First-principles data

At the WC level, tetragonal Ga2TeS [P4/mmm, No. 123] shows a density of states within about 0.2 eV of the Fermi level of 0.352 states/eV per atom and a mean Fermi velocity of 8.881 10⁵ m/s.
At the PET-OMAD-S (machine-learned potential) level, triclinic CdMgZn3O5 [P1, No. 1] (under uniaxial strain of -2.4% in the [010] direction) shows a volume of 12 Å³/atom.
According to DFT-PBEsol, hexagonal VRh3 [P6_3/mmc, No. 194] has a density of states within about 0.2 eV of the Fermi level of 0.598 states/eV per atom.
According to DFT (LDA), cubic K2SnBr6 (remark: doubtful) has a hole mass (harmonic mean over directions) of 1.105 m_e.
According to HISS, tetragonal Fe3MnNi12 [P4/mmm, No. 123] has a theoretical band gap of 0.0 eV.
At the DFT-r2SCAN level, Hg2Mg3Se5 [R3m] shows an electron effective mass of 0.09 m_e.
According to OFR2, BiTe [P63/mmc] has a volume of 40 Å³/atom. When BiTe (P-3m1) is measured, the volume is 33.94 Å³/atom (diffraction).
According to HISS+SOC, hexagonal SrCuSn [P6_3/mmc, No. 194] has a volume of 28 Å³/atom.
According to DFT-PBEsol, monoclinic K2Ga2As3 [P2_1/c, No. 14] (under uniaxial strain of +1.5% in the [100] direction) has a volume of 26 Å³/atom. In experiments on unstrained K2Ga2As3 (P21/c), the volume is 25.95 Å³/atom (diffraction).
According to DFT-PBEsol, hexagonal Sc6CuTeSe [P-62c, No. 190] has a volume of 20 Å³/atom.
At the DFT-PBEsol level, rhombohedral AgAu2Sn4 [R-3m, No. 166] shows a lowest optical phonon at the zone centre (negative if imaginary) of 33.21 cm⁻¹.
According to WC, cubic La2AgSi [Fm-3m, No. 225] has a theoretical band gap of 0.0 eV.